Simulation summary

Q: What does DFT (PBE) give for GaInSe3 [P63/mmc] (remark: without LO-TO splitting)?
A: The ω_max(Γ) is 244 cm⁻¹.

Task: estimate the DFT (PBEsol) result for ZrBeSi [P63/mmc] (-1.5% biaxial strain in the (10-10) plane) (remark: without LO-TO splitting).
Answer: ω_max(Γ) 693 cm⁻¹

Task: estimate the rev-vdW-DF2 result for TaSi [Fm-3m] (remark: without LO-TO splitting).
Answer: ω_max(Γ) 360 cm⁻¹

Task: estimate the DFT (LDA) result for GeBi2Te4 [I-4m2] (remark: without LO-TO splitting).
Answer: ω_max(Γ) 107 cm⁻¹
When GeBi2Te4 (R-3m) is measured, the highest zone-centre phonon is 152 cm⁻¹ (single crystal, 300 K, Raman scattering).

Task: estimate the SevenNet-0 (machine-learned potential) result for ZrTiCN [P4/mmm] (+3% [100] uniaxial strain) (remark: without LO-TO splitting).
Answer: ω_max(Γ) 521 cm⁻¹

Q: What does GFN1-xTB (tight binding) give for hexagonal-diamond Ge (+3.6% [11-20]/[0001] shear strain) (remark: without LO-TO splitting)?
A: The ω_max(Γ) is 233 cm⁻¹.
Experiment gives unstrained Ge (4-layer polytype, P63/mmc) a highest zone-centre phonon of 299 cm⁻¹ (powder, Raman).

Task: estimate the PET-OMat-S (machine-learned potential) result for Zn2AuV [P4/mmm] (remark: without LO-TO splitting).
Answer: ω_max(Γ) 228 cm⁻¹

Q: What does SevenNet-0 (machine-learned potential) give for ordered Hf0.75Zr0.25O2 [P-4m2] (remark: without LO-TO splitting)?
A: The ω_max(Γ) is 638 cm⁻¹.

Q: What does PET-MAD-S 1.6 (machine-learned potential) give for α-MoSi2 [I4/mmm] (+1.2% [001] uniaxial strain) (remark: without LO-TO splitting)?
A: The ω_max(Γ) is 404 cm⁻¹.
Experimentally, unstrained MoSi2 (I4/mmm) has a highest zone-centre phonon of 440 cm⁻¹ (Raman scattering).

Q: What does PET-OMat-S (machine-learned potential) give for a freestanding sheet of InS (under an in-plane biaxial strain of -0.75%) (remark: without LO-TO splitting)?
A: The ω_max(Γ) is 279 cm⁻¹.

Q: What does RPBE+D4 give for wurtzite AlN [P63mc] (remark: without LO-TO splitting)?
A: The ω_max(Γ) is 735 cm⁻¹.
In experiments on AlN (F-43m), the highest zone-centre phonon is 646 cm⁻¹ (film, infrared spectroscopic ellipsometry).

Task: estimate the DFT (PBEsol) result for MgZn2O3 [I-4m2] (+2.4% biaxial strain in the (001) plane, other dimensions held) (remark: without LO-TO splitting).
Answer: ω_max(Γ) 537 cm⁻¹